With DFT (r2SCAN), we obtain for Y3Rh2ZnAu2 (Ama2) a theoretical band gap of 0.0 eV.
Calculations on a substitutional Mn impurity at the In site (Mn_In) in β-indium monoselenide (P6_3/mmc) (1 in every 16 substituted) with r²SCAN0 yield a theoretical widest gap near the Fermi level of 0.881 eV, a theoretical gap between filled and empty levels of 0.745 eV, a net spin moment of the cell of 4 μB and a largest spin moment on one atom of 4.408 μB. Experiment gives undoped InSe (P63/mmc) a band gap of 1.27 eV (300 K, optical absorption).
With DFT (r2SCAN), we obtain for a neutral Cu vacancy (V_Cu) (next to 4 Ag and 7 Cu) in Ag2Cu7 (C2/m) (cell size N_atoms = 27) a mean outward shift of the defect site's first shell of neighbours of -0.035 Å and a largest shift of a host atom of 0.083 Å.
With HISS+SOC, we obtain for the (110) surface of MgTaPt2 (P4/mmm) (12.1 Å film) a density of states within about 0.2 eV of the Fermi level of 0.455 states/eV per atom.
Calculations on a neutral Sb vacancy in a sheet of MgSb2F8 (33-atom cell) with hybrid DFT (HSE06) yield a theoretical widest gap near the Fermi level of 5.221 eV, a theoretical gap between filled and empty levels of 0.370 eV, a net spin moment of the cell of 1 μB and a largest spin moment on one atom of 0.629 μB.
With hybrid DFT (HSE06), we obtain for a substitutional Sn impurity at the Al site (Sn_Al) in Ti2Cu3Al (P6_3/mmc) (1 in every 6 substituted) a substitution energy of 0.3 eV.
Calculations on Co2AgAl3 (P4/mmm) with hybrid DFT (HSE06) yield a theoretical band gap of 0.0 eV.
With hybrid DFT (HSE06), we obtain for the (010) surface of Hg2Zn3Se4Te (R3m) (6.3 Å film) a mean distance to the nearest neighbour of 2.499 Å, a distance between the film's outermost nuclei of 4.763 Å and a shortest distance between two atoms of 2.400 Å.